Simulation summary

| Formula | Space group | Case | Method | Remark | Top optical phonon [cm⁻¹] | expt. |
|---|---|---|---|---|---|---|
| rocksalt lead selenide | No. 225 | - | DFT (PBEsol) | without LO-TO splitting | 51 | zone-centre TO phonon = 44 cm⁻¹ (300 K) |
| intermetallic NiRu | No. 123 | lattice fixed to that of NiFe | CHGNet 0.3.0 (machine-learned potential) | without LO-TO splitting | 283 | - |
| cubic indium arsenide | No. 216 | uniaxial [111] strain of -1.5% | GFN1-xTB (tight binding) | without LO-TO splitting | 231 | unstrained InAs (F-43m): highest zone-centre phonon = 221.8 cm⁻¹ (polycrystal, 295 K, micro-Raman) |
| Ni2Ru2GeSi3 | No. 6 | - | PET-OMat-S (machine-learned potential) | without LO-TO splitting | 412 | - |
| BiSbSTe2 | R3m | - | PET-OMat-S+D3(BJ) (machine-learned potential) | without LO-TO splitting | 209 | - |
| cubic perovskite barium titanate | - | - | DFT (PBE) | without LO-TO splitting | 452 | BaTiO3 (P4mm): highest zone-centre phonon = 515 cm⁻¹ (single crystal, Raman) |
| BiAg2AsS4 | No. 12 | - | PET-OMat-S+D3(BJ) (machine-learned potential) | without LO-TO splitting | 273 | - |
| ordered Hf0.25Zr0.75S2 | No. 115 | - | DFT (PBEsol) | without LO-TO splitting | 372 | - |
| Mo2TiS3Se3 | No. 156 | - | GFN1-xTB (tight binding) | doubtful: it relaxed to a cell whose proportions differ from the given one's by over 8%; without LO-TO splitting | 356 | - |
| hcp ruthenium | No. 194 | -3.6% biaxial strain in (11-20), no Poisson relaxation | GFN1-xTB (tight binding) | without LO-TO splitting | 297 | - |
| Hg2Ca2CS | No. 174 | - | PET-OMat-S (machine-learned potential) | without LO-TO splitting | 327 | - |
| B1 cesium hydride | - | - | DFT (PBE) | without LO-TO splitting | 354 | - |
| B20 cobalt monosilicide | - | +2.4% isotropic strain within the (111) plane | PET-OMat-S+D3(BJ) (machine-learned potential) | without LO-TO splitting | 444 | unstrained CoSi (B20 cubic, P213): highest zone-centre phonon = 423.4 cm⁻¹ (single crystal, 40 K, inelastic neutron scattering) |
| Ba2OS | R-3m | -1% biaxial strain in the (0001) plane | DFT (PBEsol) | without LO-TO splitting | 296 | - |
| B20 osmium monosilicide | - | - | r2SCAN meta-GGA | without LO-TO splitting | 478 | - |
| strontium titanium niobium sulfide (Sr2TiNbS6) | No. 123 | - | PW91 | without LO-TO splitting | 402 | - |
| GaAlPAs | P3m1 | - | DFT (PBEsol) | without LO-TO splitting | 427 | - |
| FeSi2 | P4/mmm | - | PET-OMat-S (machine-learned potential) | without LO-TO splitting | 533 | - |
| hexagonal close-packed tin | - | - | BLYP | without LO-TO splitting | 60 | Sn (β-Sn, I41/amd): highest zone-centre phonon = 126.6 cm⁻¹ (Γ5 mode, zero-pressure value of fit to pressure data, Raman spectroscopy) |
| Zn3S2Te | No. 119 | - | DFT-LDA | without LO-TO splitting | 330 | - |
| cubic CaTiO3 | Pm-3m | - | DFT (PBEsol) | without LO-TO splitting | 590 | - |
| ordered Mg0.5Zn0.5O | No. 166 | uniaxial [1-100] strain of -1.6% | DFT (PBEsol) | without LO-TO splitting | 541 | - |
| SnSi2GeO8 | P1 | - | DFT (PBEsol) | without LO-TO splitting | 1127 | - |
| α-alumina | - | at p = 15 GPa | DFT-LDA | without LO-TO splitting | 819 | Al2O3 (corundum, R-3c) at ambient pressure: highest zone-centre phonon = 751 cm⁻¹ (ceramic, Raman backscattering) |